Sc2Zn3Al (P6_3/mmc), neutral Zn vacancy defect, 36-atom host supercell, chemical potentials taken from the elemental phases by DFT-HSE06 (remark: doubtful: it includes the strain energy of another functional's geometry) -> ΔEf 1.5 eV
La2CoAl8 (Cmmm), Ga substituting for Al (site 3 of 3), 1 in 24 by DFT-PBEsol -> lattice constant a 6.080 Å, b-axis lattice constant 6.092 Å, unit-cell edge length c 11.45 Å, mean dopant–neighbour distance over the 3 closest atoms 2.527 Å, atomic volume change ΔΩ/Ω0 -0.051 %
BaCoSi2 (Pmmn), Y substituting for Ba, 1 in 8 by DFT-HSE06 (remark: doubtful: it includes the strain energy of another functional's geometry) -> substitution energy -0.5 eV
α-quartz silica, Na on the Si site, substitution level 1/9 by DFT-HSE06 -> mean dopant–neighbour distance over the 4 closest atoms 2.239 Å, atomic volume change ΔΩ/Ω0 4.650 %
TlBC4N4 (C2/c) by PBE0 -> calculated maximum gap around the Fermi energy 7.350 eV, calculated occupied-unoccupied gap 7.350 eV
AuInTe2, 2D sheet by r2SCAN+D3(BJ) -> electron affinity 3.8 eV
Pt2Al3 (P-3m1), Sc on the Pt site, substitution level 1/18 by rev-vdW-DF2 (remark: doubtful: it includes the strain energy of another functional's geometry) -> substitution energy 3.5 eV
Zr2NiCu3Si4 (P-4m2), Ag on the Cu site (site 1 of 3), substitution level 1/12 by DFT-PBEsol -> average DOS within approximately ±0.4 eV of the Fermi level 0.249 states/eV per atom
(11-20)-oriented VTi3C3N surface (R3m), 4.5-Å-thick slab by HISS (remark: doubtful: it includes the strain energy of another functional's geometry) -> surface energy σ 4.0 J m⁻²
Bi2CN17 (P1), dopants far apart by r2SCAN+D3(BJ) -> lattice constant a 7.531 Å, b-axis lattice constant 8.790 Å, unit-cell edge length c 10.05 Å, minimum C–C separation 2.937 Å
Ba3Y4O9 (R3) by optB86b-vdW -> calculated maximum gap around the Fermi energy 3.477 eV, calculated occupied-unoccupied gap 3.477 eV; vs observed: band gap = 5.59 eV (powder, diffuse reflectance)
(001)-oriented InAlPSb surface (P2_1/m), 9.7-Å-thick slab by HSE12+SOC (remark: doubtful: it includes the strain energy of another functional's geometry) -> surface energy σ 0.3 J m⁻²
Ag2CdO4 (I4_1/a) by MACE-MPA-0 (machine-learned potential) -> bulk modulus K 93 GPa
Nb3AlC2N2 (P3m1), neutral Nb vacancy defect (next to 4 C), supercell of 32 atoms by OFR2 -> average DOS within approximately ±0.4 eV of the Fermi level 0.418 states/eV per atom
HfZr2Ti4N7 (R3m) by DFT-PBEsol -> E_form -1.9 eV/atom
SnPtS2Te2 (Imm2) by PET-OMat-S (machine-learned potential) -> lowest ω_opt(Γ) (< 0 if imaginary) 54.52 1/cm